DFT results

r²SCAN gives Al$_6$Si$_5$ (No. 167) (+2% uniaxial strain along [0001]) an orientationally averaged effective hole mass (harmonic average) of 0.351 m_e, a total energy per atom referenced to zero strain of 3.740 meV per atom and a uniaxial tensile stress (negative in compression) of 3.094 GPa.
revTPSS predicts that α-Mg$_2$C$_3$ (remark: doubtful) has an orientationally averaged effective hole mass (harmonic average) of 1.229 m_e.
PBEsol predicts that SrCaSc$_4$O$_8$ (No. 38) (remark: doubtful) has an orientationally averaged effective hole mass (harmonic average) of 1.322 m_e.
r²SCAN gives rhombohedral S (at 1 GPa) an orientationally averaged effective hole mass (harmonic average) of 2.476 m_e.
r2SCAN-L gives PbH$_4$ (No. 15) (at 2 GPa) (remark: doubtful) an orientationally averaged effective hole mass (harmonic average) of 0.979 m_e.
r²SCAN gives NaNbSe2 (P-6m2) an orientationally averaged effective hole mass (harmonic average) of 0.736 m_e.
r²SCAN gives CuCrS$_2$ (No. 194) an orientationally averaged effective hole mass (harmonic average) of 0.995 m_e and a largest on-site spin moment of 2.812 Bohr magnetons. Measurements on CuCrS2 (R3m) find an ordered moment of 2.37 μB (for Cr, by neutron diffraction).
r²SCAN gives BeCd2Se2Te (P3m1) (on the lattice of BeZn2Se2Te) an orientationally averaged effective hole mass (harmonic average) of 0.303 m_e.
r²SCAN gives Ag$_2$ScTlS$_4$ (No. 82) an orientationally averaged effective hole mass (harmonic average) of 1.946 m_e.
TASK gives Al2SeS (Cm) an orientationally averaged effective hole mass (harmonic average) of 0.558 m_e.
LDA predicts that CsSrBi (No. 129) (at 3 GPa) has an orientationally averaged effective hole mass (harmonic average) of 0.585 m_e.
AM05 gives CsZn2I5 (C2) (remark: doubtful) an orientationally averaged effective hole mass (harmonic average) of 1.014 m_e.
r²SCAN predicts that Y2Si2O7 (Fd-3m) (+0.5% uniaxial strain along [110]) (remark: doubtful) has an orientationally averaged effective hole mass (harmonic average) of 1.495 m_e.
rev-vdW-DF2 gives GeSn$_2$Zn$_3$O$_6$ (No. 99) (at 1 GPa) an orientationally averaged effective hole mass (harmonic average) of 0.875 m_e.
PBEsol predicts that Pb3STe2 (Immm) (+3% biaxial strain in the (010) plane) has an orientationally averaged effective hole mass (harmonic average) of 0.128 m_e, a total energy per atom referenced to zero strain of 21.00 meV per atom and an avg. in-plane stress (+ = tension) of 3.368 GPa.
r²SCAN gives Hg$_2$Zn$_3$SSe$_4$ (No. 160) (on the lattice of Cd2Zn3SSe4) an orientationally averaged effective hole mass (harmonic average) of 0.208 m_e.